Simulation summary

crystal; symmetry; case; method; remark; result; experiment
C2H6Cd; #14; at 4 GPa; HSE06+D3(BJ); without LO-TO splitting; highest optical phonon frequency at Γ 3213 cm-1; -
BiSc3SeTe5; #11; -; DFT-r2SCAN; -; "D_calc 5.785 g/cm³; mean nearest-neighbor separation 2.861 Å; a 12.24 Å; cell length b 4.213 Å; length of lattice vector c 12.82 Å; cell angle beta (conventional cell) 112.9 deg"; -
ordered Cd0.8Mg0.2Se; #82; -; MACE-MPA-0 (machine-learned potential); -; atomic volume 29.6 Å³/atom; -
Li-Nb-Fe-Sn compound LiNbFeSn; #216; -0.5% biaxial strain in the (001) plane; DFT-PBEsol; -; "energy relative to the unstrained structure 0.689 meV per atom; average of the two in-plane principal stresses (tension taken as positive) -1.401 GPa"; -
Ru2Mn; P-3m1; -; PBEsol+SOC; not the ground state; magnetic moment per atom 0.88 μB per atom; -
silver lead arsenide (AgPb2As3); #9; -; TASK; -; mean density of states in a window of roughly ±0.4 eV centred on E_F 0.183 states/eV per atom; -
Nb-Pb compound Nb10Pb7; #162; -0.8% biaxial strain in the (0001) plane; r2SCAN-L; -; mean density of states in a window of roughly ±0.4 eV centred on E_F 0.653 states/eV per atom; -
BiSb2Te4; #166; -; DFT (LDA); without LO-TO splitting; highest optical phonon frequency at Γ 137 cm-1; -
manganese nickel antimonide (MnNi2Sb); #123; -; SOGGA11; doubtful: it includes the strain energy of another functional's geometry; formation enthalpy -0.15 eV/atom; -
WMoSSe3; P21/m; at 1.5 GPa; PET-OMAD-S+D3(BJ) (machine-learned potential); -; atomic volume 17.9 Å³/atom; -
Zn-Al compound Zn2Al3; #164; -; r2SCAN+D3(BJ)+SOC; -; atomic volume 16.9 Å³/atom; -
Fe-Pt-Co-Ni compound Fe2Pt2CoNi2; #12; -; PET-OMat-S (machine-learned potential); -; formation enthalpy -0.12 eV/atom; -
CO2; P42/mnm; at 4 GPa; PBEsol+D3(BJ)-ATM; -; minimum optical phonon frequency ω_min at the Γ point (imaginary modes negative) 139.6 cm-1; -
TaTiV2Pd12; I4/mmm; -; DFT-r2SCAN; doubtful: it includes the strain energy of another functional's geometry; formation enthalpy -0.43 eV/atom; -
Hf-Ta-Al compound HfTaAl; #194; -; BEEF-vdW; -; "second-order elastic constant C33 330.7 GPa; second-order elastic constant C44 61.82 GPa; VRH Poisson's ratio 0.279; longitudinal wave speed c_L in a polycrystal 4.617 km/s; transverse wave speed c_T in a polycrystalline solid 2.556 km/s; Θ_D (elastic) 320.9 K"; -
AuSbSe; #12; -; DFT-r2SCAN; -; "minimum first-shell distance around Sb 2.654 Å; maximum first-shell bond length around antimony 2.923 Å"; -
C5H8F4N2O; C2/c; +1.5% biaxial strain in the (001) plane, other dimensions held; HSE06+D3(BJ); doubtful; average electron effective mass 2.29 mₑ; -
ordered MgMnS1.5Te0.5; #160; on the lattice of Mg2Hg2S3Te; DFT-HSE06; -; theoretical bandgap energy 1.74 eV; -
Ta-V-Cu compound TaV3Cu4; #25; -; PET-OMat-S (machine-learned potential); -; minimum optical phonon frequency ω_min at the Γ point (imaginary modes negative) 109.8 cm-1; -
Ag2S3Si; #14; +2% biaxial strain in the (001) plane; DFT-PBEsol; -; atomic volume 20.8 Å³/atom; -
Ca2Pd2InSn3; Cm; -; DFT-PBEsol; -; formation enthalpy -0.71 eV/atom; -
W; #139; -; DFT-HSE06; -; theoretical bandgap energy 0.00 eV; W (Im-3m): band gap = 0 eV (a metal, no gap)
Sc4SiGeTe2; P2/m; -; DFT-HSE06; -; theoretical bandgap energy 0.00 eV; -
potassium aluminum oxide (KAlO2); #61; -; DFT-PBEsol; -; atomic volume 14.2 Å³/atom; volume = 14.35 Å³/atom (300 K, diffraction)
VNi5As; P4/mmm; -; SevenNet-0 (machine-learned potential); -; atomic volume 12.3 Å³/atom; -
C4H6N2S2Ge; Pmmn; on the lattice of C4H6N2S2Sn; HSE06+D3; -; theoretical smallest valence-to-conduction band gap at the same k-point 4.567 eV; -
O2Se; #26; -2% biaxial strain in the (010) plane; HSE06+BSE; -; median photon energy of the optical transitions 7.200 eV; -
STe5Zn6; #12; -; DFT-PBEsol; -; atomic volume 21.7 Å³/atom; -
Rh-Pt-Ni-Ru compound Rh4Pt6NiRu; #2; -; DFT-HSE06; -; "mean density of states in a window of roughly ±0.4 eV centred on E_F 0.676 states/eV per atom; spin polarisation of the electronic states near the Fermi level -5.31 %; largest local spin magnetic moment μ_spin 1.831 μB"; -
Ta; #229; +3.38% shear strain between [001] and [110]; PET-MAD-S 1.6 (machine-learned potential); -; "energy relative to the unstrained structure 3.033 meV per atom; σ_shear 1.648 GPa"; -
Al2As6BGaIn2; #1; P1 order with 60% unlike pairs; DFT-r2SCAN; -; average electron effective mass 0.08 mₑ; -
Fe-Pd-Ir compound FePd6Ir; #123; -; DFT-PBEsol; doubtful; magnetic moment per atom 0.41 μB per atom; -